Within Boltzmann equation in r2SCAN, rhombohedral LaAlO3 (space group R-3c) is found to have a Wigner coherence term as a fraction of the total lattice thermal conductivity at 300 K (r2SCAN, Boltzmann transport) of 8.00 %, a κ$_{ph}$ anisotropy ratio (max/min, 300 K, r2SCAN-BTE) of 1.25, a smallest principal value of the lattice thermal conductivity tensor at 300 K from the Boltzmann transport equation with r²SCAN of 9.01 W m-1 K-1, a mean relative phonon linewidth at 300 K (BTE, r2SCAN) of 2.10 % and a Tr(κ$_L$)/3 (r2SCAN, T = 300 K) of 9.76 W m-1 K-1. In experiments on it, the thermal conductivity is 9 W/(m K) (295 K).
MgCd2ZnS4 (space group I-4) was studied in Boltzmann equation in r2SCAN+rVV10, where its Wigner coherence term as a fraction of the total lattice thermal conductivity at 300 K (r2SCAN, Boltzmann transport) equals 1.00 %, its κ$_{ph}$ anisotropy ratio (max/min, 300 K, r2SCAN-BTE) equals 1.07, its smallest principal value of the lattice thermal conductivity tensor at 300 K from the Boltzmann transport equation with r²SCAN equals 7.70 W m-1 K-1, its mean relative phonon linewidth at 300 K (BTE, r2SCAN) equals 1.40 % and its isotropically averaged lattice contribution to the thermal conductivity at 300 K (vdW-corrected r2SCAN) equals 8.06 W m-1 K-1.
Within Boltzmann equation in r2SCAN+rVV10, Cd4 Se3 Te1 (space group P$\bar{4}$3m) is found to have a Wigner coherence term as a fraction of the total lattice thermal conductivity at 300 K (r2SCAN, Boltzmann transport) of 3.00 %, a κ$_{ph}$ anisotropy ratio (max/min, 300 K, r2SCAN-BTE) of 1.00, a smallest principal value of the lattice thermal conductivity tensor at 300 K from the Boltzmann transport equation with r²SCAN of 3.86 W m-1 K-1, a mean relative phonon linewidth at 300 K (BTE, r2SCAN) of 2.90 % and an average lattice thermal conductivity at 300 K from the Boltzmann transport equation with r2SCAN of 3.86 W m-1 K-1.
Within Boltzmann equation in r2SCAN, Ga1 O3 Si1 (space group P$\bar{3}$1m) is found to have a Wigner coherence term as a fraction of the total lattice thermal conductivity at 300 K (r2SCAN, Boltzmann transport) of 1.02 %, a κ$_{ph}$ anisotropy ratio (max/min, 300 K, r2SCAN-BTE) of 1.66, a smallest principal value of the lattice thermal conductivity tensor at 300 K from the Boltzmann transport equation with r²SCAN of 30.01 W m-1 K-1, a mean relative phonon linewidth at 300 K (BTE, r2SCAN) of 0.72 % and a Tr(κ$_L$)/3 (r2SCAN, T = 300 K) of 43.1 W m-1 K-1.
Bi1 Lu1 S3 (space group R3c) was studied in Boltzmann equation in r2SCAN, where its Wigner coherence term as a fraction of the total lattice thermal conductivity at 300 K (r2SCAN, Boltzmann transport) equals 9.08 %, its κ$_{ph}$ anisotropy ratio (max/min, 300 K, r2SCAN-BTE) equals 1.19, its smallest principal value of the lattice thermal conductivity tensor at 300 K from the Boltzmann transport equation with r²SCAN equals 2.26 W m-1 K-1, its mean relative phonon linewidth at 300 K (BTE, r2SCAN) equals 3.87 % and its Tr(κ$_L$)/3 (r2SCAN, T = 300 K) equals 2.4 W m-1 K-1.
Pb4 Sn1 Te5 (space group R$\bar{3}$m) was studied in Boltzmann equation in r2SCAN+rVV10, where its Wigner coherence term as a fraction of the total lattice thermal conductivity at 300 K (r2SCAN, Boltzmann transport) equals 31.00 %, its κ$_{ph}$ anisotropy ratio (max/min, 300 K, r2SCAN-BTE) equals 1.01, its smallest principal value of the lattice thermal conductivity tensor at 300 K from the Boltzmann transport equation with r²SCAN equals 1.13 W m-1 K-1, its mean relative phonon linewidth at 300 K (BTE, r2SCAN) equals 5.80 % and its isotropically averaged lattice contribution to the thermal conductivity at 300 K (vdW-corrected r2SCAN) equals 1.13 W m-1 K-1. Measurements on Pb0.8Sn0.2Te (alloy, Fm-3m) find a thermal conductivity of 0.92 W/(m K) (295 K, less the electrons' part).
Within Boltzmann equation in r2SCAN+rVV10, Bi1 Sb3 Te3 (space group R$\bar{3}$m) is found to have a Wigner coherence term as a fraction of the total lattice thermal conductivity at 300 K (r2SCAN, Boltzmann transport) of 13.55 % and a mode-averaged phonon linewidth normalized by frequency at 300 K in r2SCAN with van der Waals corrections of 2.1 %.
S1 Te1 W1 (space group P$\bar{3}$m1) was studied in Boltzmann equation in r2SCAN+rVV10, where its Wigner coherence term as a fraction of the total lattice thermal conductivity at 300 K (r2SCAN, Boltzmann transport) equals 0.08 %, its κ$_{ph}$ anisotropy ratio (max/min, 300 K, r2SCAN-BTE) equals 44.96, its smallest principal value of the lattice thermal conductivity tensor at 300 K from the Boltzmann transport equation with r²SCAN equals 0.93 W m-1 K-1, its mean relative phonon linewidth at 300 K (BTE, r2SCAN) equals 0.24 % and its average lattice thermal conductivity at 300 K from the Boltzmann transport equation with r2SCAN equals 28.19 W m-1 K-1.
Ca1 Ga2 Te4 (space group Cccm) was studied in Boltzmann equation in r2SCAN+rVV10, where its Wigner coherence term as a fraction of the total lattice thermal conductivity at 300 K (r2SCAN, Boltzmann transport) equals 6.64 %, its κ$_{ph}$ anisotropy ratio (max/min, 300 K, r2SCAN-BTE) equals 2.07, its smallest principal value of the lattice thermal conductivity tensor at 300 K from the Boltzmann transport equation with r²SCAN equals 1.09 W m-1 K-1, its mean relative phonon linewidth at 300 K (BTE, r2SCAN) equals 2.51 % and its isotropically averaged lattice contribution to the thermal conductivity at 300 K (vdW-corrected r2SCAN) equals 1.48 W m-1 K-1.
Within Boltzmann equation in r2SCAN, α-Al$_2$O$_3$ is found to have a Wigner coherence term as a fraction of the total lattice thermal conductivity at 300 K (r2SCAN, Boltzmann transport) of 1.71 %, a κ$_{ph}$ anisotropy ratio (max/min, 300 K, r2SCAN-BTE) of 1.10, a smallest principal value of the lattice thermal conductivity tensor at 300 K from the Boltzmann transport equation with r²SCAN of 34.64 W m-1 K-1, a mean relative phonon linewidth at 300 K (BTE, r2SCAN) of 0.73 % and an average lattice thermal conductivity at 300 K from the Boltzmann transport equation with r2SCAN of 35.81 W m-1 K-1. In experiments on it, the thermal conductivity is 35 W/(m K) (trigonal).
Within Boltzmann equation in r2SCAN, spinel ZnGa2O4 (space group Fd-3m) is found to have a Wigner coherence term as a fraction of the total lattice thermal conductivity at 300 K (r2SCAN, Boltzmann transport) of 3.30 %, a κ$_{ph}$ anisotropy ratio (max/min, 300 K, r2SCAN-BTE) of 1.00, a smallest principal value of the lattice thermal conductivity tensor at 300 K from the Boltzmann transport equation with r²SCAN of 23.68 W m-1 K-1, a mean relative phonon linewidth at 300 K (BTE, r2SCAN) of 1.54 % and a Tr(κ$_L$)/3 (r2SCAN, T = 300 K) of 23.68 W m-1 K-1. In experiments on it, the thermal conductivity is 22.9 W/(m K) (single crystal, 295 K, 2-omega method).
Al3 N4 Sc1 (space group Cm) was studied in Boltzmann equation in r2SCAN, where its Wigner coherence term as a fraction of the total lattice thermal conductivity at 300 K (r2SCAN, Boltzmann transport) equals 0.00 %, its κ$_{ph}$ anisotropy ratio (max/min, 300 K, r2SCAN-BTE) equals 1.53, its smallest principal value of the lattice thermal conductivity tensor at 300 K from the Boltzmann transport equation with r²SCAN equals 70.06 W m-1 K-1, its mean relative phonon linewidth at 300 K (BTE, r2SCAN) equals 0.30 %, its average lattice thermal conductivity at 300 K from the Boltzmann transport equation with r2SCAN equals 84.56 W m-1 K-1 and its isotropically averaged lattice contribution to the thermal conductivity for a crystallite size of 20 nm at 300 K (DFT, r2SCAN) equals 17.5 W m-1 K-1.
Within Boltzmann equation in r2SCAN, B4 MgSe is found to have a Wigner coherence term as a fraction of the total lattice thermal conductivity at 300 K (r2SCAN, Boltzmann transport) of 0.15 %, a κ$_{ph}$ anisotropy ratio (max/min, 300 K, r2SCAN-BTE) of 1.17, a smallest principal value of the lattice thermal conductivity tensor at 300 K from the Boltzmann transport equation with r²SCAN of 23.56 W m-1 K-1, a mean relative phonon linewidth at 300 K (BTE, r2SCAN) of 0.74 % and a Tr(κ$_L$)/3 (r2SCAN, T = 300 K) of 24.91 W m-1 K-1.
Within Boltzmann equation in r2SCAN, Hf3SnO8 (space group P2) is found to have a Wigner coherence term as a fraction of the total lattice thermal conductivity at 300 K (r2SCAN, Boltzmann transport) of 3.00 %, a κ$_{ph}$ anisotropy ratio (max/min, 300 K, r2SCAN-BTE) of 1.55, a smallest principal value of the lattice thermal conductivity tensor at 300 K from the Boltzmann transport equation with r²SCAN of 8.49 W m-1 K-1, a r2SCAN average phonon linewidth-to-frequency ratio at 300 K of 1.3 % and a Tr(κ$_L$)/3 (r2SCAN, T = 300 K) of 11.41 W m-1 K-1.
Within Boltzmann equation in r2SCAN, Ca2 Ge1 O4 (space group Imma) is found to have a Wigner coherence term as a fraction of the total lattice thermal conductivity at 300 K (r2SCAN, Boltzmann transport) of 8.35 %, a κ$_{ph}$ anisotropy ratio (max/min, 300 K, r2SCAN-BTE) of 1.36, a smallest principal value of the lattice thermal conductivity tensor at 300 K from the Boltzmann transport equation with r²SCAN of 6.70 W m-1 K-1, a mean relative phonon linewidth at 300 K (BTE, r2SCAN) of 1.52 % and a Tr(κ$_L$)/3 (r2SCAN, T = 300 K) of 7.5 W m-1 K-1. In experiments on Ca2 Ge1 O4 (cunyite, Pnma), the thermal conductivity is 0.03 W/(cm K) (298 K, Cr4+-doped laser crystal).
Within Boltzmann equation in r2SCAN, Ga2CS (space group I-42d) is found to have a Wigner coherence term as a fraction of the total lattice thermal conductivity at 300 K (r2SCAN, Boltzmann transport) of 0.68 %, a κ$_{ph}$ anisotropy ratio (max/min, 300 K, r2SCAN-BTE) of 1.39, a smallest principal value of the lattice thermal conductivity tensor at 300 K from the Boltzmann transport equation with r²SCAN of 21.11 W m-1 K-1, a r2SCAN average phonon linewidth-to-frequency ratio at 300 K of 0.6 % and a Tr(κ$_L$)/3 (r2SCAN, T = 300 K) of 23.82 W m-1 K-1.